Simulation summary

We ran rev-vdW-DF2 on Sn4C3Ge (space group Amm2) and found that its mean atomic volume is 20 A^3/atom.

When VWO4 (space group Pmn21, orthorhombic) (+1.5% biaxial strain parallel to (010)) is calculated with rSCAN, the average DOS within approximately ±0.4 eV of the Fermi level is 0.350 states/eV per atom, the spin polarization around the Fermi energy is 49.30 % and the maximum local spin moment is 1.687 μ_B.

When GaCr2AuO4 (space group C2/m, monoclinic) (+2% biaxial strain parallel to (001)) is calculated with PBEsol (remark: not the ground state), the distance from oxygen to the furthest atom in its first coordination sphere is 2.193 angstrom and the lattice strain Δd/d0 of the (001) planes is -2.122 %.

When Ni3Fe4YO12 (space group Im-3, cubic) is calculated with PBE+U, the magnetic moment per atom is 1.1 μB/atom.

When In2NAs (space group P3m1, trigonal) (+0.5% biaxial strain parallel to (0001)) is calculated with PBEsol, the mean atomic volume is 21 A^3/atom.

When Al2GaAs3 (space group P3m1, trigonal) is calculated with SCAN, the calculated VBM–CBM gap is 1.3 eV.

We ran BLYP on FePtCo6 (space group P4/mmm) and found that its average DOS within approximately ±0.2 eV of the Fermi level is 1.165 states/eV per atom, its spin polarization around the Fermi energy is -62.24 % and its maximum local spin moment is 2.546 μ_B.

We ran SevenNet-0 (machine-learned potential) on Mo2Hf (space group Fd-3m, cubic) (+1% [110] uniaxial strain) and found that its total energy per atom referenced to zero strain is 0.623 meV atom⁻¹ and its stress along the uniaxial loading direction (positive for tension) is 1.088 GPa.

We ran PBE+D3(BJ) on TiSn2S6 (space group P-3m1) (-2.4% biaxial strain in the (0001) plane) and found that its harmonic average of the effective mass of holes over crystal directions is 0.225 m₀, its total energy per atom referenced to zero strain is 13.21 meV atom⁻¹ and its mean in-plane normal stress in the tension-positive convention is -4.218 GPa.

When ReMoS4 (space group P-3m1, trigonal) is calculated with PBEsol, the average DOS within approximately ±0.4 eV of the Fermi level is 0.449 states/eV per atom.

When BiPd2InSb2 (space group R3m, rhombohedral) is calculated with PBE, the mean atomic volume is 24 A^3/atom.

When Cs2CrCl4 (space group I4/mmm) (-1% biaxial strain in the (001) plane) is calculated with PBE, the magnetic moment per atom is 0.6 μB/atom.

We ran LDA on Hg3B2Ge3C2 (space group P-6m2, hexagonal) and found that its calculated VBM–CBM gap is 0.0 eV.

We ran PBEsol on PdTiGe (space group P4/nmm, tetragonal) and found that its formation energy from the elements is -0.5 eV/atom.

We ran PBEsol on vanadium dioxide (VO2) (space group I4/mmm, tetragonal) (+2% [001] uniaxial strain) and found that its average DOS within approximately ±0.4 eV of the Fermi level is 0.478 states/eV per atom, its spin polarization around the Fermi energy is 54.20 %, its maximum local spin moment is 0.713 μ_B, its total energy per atom referenced to zero strain is 1.297 meV atom⁻¹ and its stress along the uniaxial loading direction (positive for tension) is 0.978 GPa.

When SnTiBa2O6 (space group P4/mmm, tetragonal) (-1.2% [001] uniaxial strain) is calculated with LDA+U (remark: doubtful), the harmonic average of the effective mass of holes over crystal directions is 1.138 m₀.

When Cd4AsPCl2 (space group Pm, monoclinic) (62% unlike-species pairs, Pm ordering) is calculated with HSEsol (remark: doubtful: it includes the strain energy of another functional's geometry), the energy measured from that of the Pm ordering with an unlike-pair fraction of 46% is -99.98 meV atom⁻¹.

When Bi2TeI (space group R-3m) is calculated with CHGNet 0.3.0+D3(BJ) (machine-learned potential), the mean atomic volume is 36 A^3/atom.

When AlScY6N8 (space group P2/m, monoclinic) (+0.5% [100] uniaxial strain) is calculated with PBEsol, the a-axis lattice constant is 5.844 angstrom, the unit-cell parameter b is 3.335 angstrom, the c is 11.02 angstrom, the crystal density is 5.628 g/cm3, the average nearest-neighbor distance ⟨dNN⟩ is 2.337 angstrom and the shortest Sc–neighbor distance in the first coordination shell is 2.276 angstrom.

We ran PBE on NiCu2Al (space group Cmmm) and found that its average DOS within approximately ±0.2 eV of the Fermi level is 0.516 states/eV per atom and its average electron speed at the Fermi level is 4.715 10⁵ m/s.

When molybdenum (Mo) (space group Im-3m, cubic) is calculated with PBE, the bulk elastic modulus is 261 GPa. Experimentally, it has a bulk modulus of 273 GPa (bcc, powder, 300 K, synchrotron XRD in diamond anvil cell).

We ran GW (G0W0 from PBE) on NbBi2NaO6 (space group P4mm, tetragonal) and found that its calculated minimum direct band gap is 2.739 eV.

When MoTaV2O8 (space group Cmmm, orthorhombic) (-2.25% [100] uniaxial strain) is calculated with BLYP, the magnetic moment per atom is 0.4 μB/atom.

We ran GW (G0W0 from PBE) on SnSiC2 (space group R3m, rhombohedral) and found that its calculated VBM–CBM gap is 1.5 eV.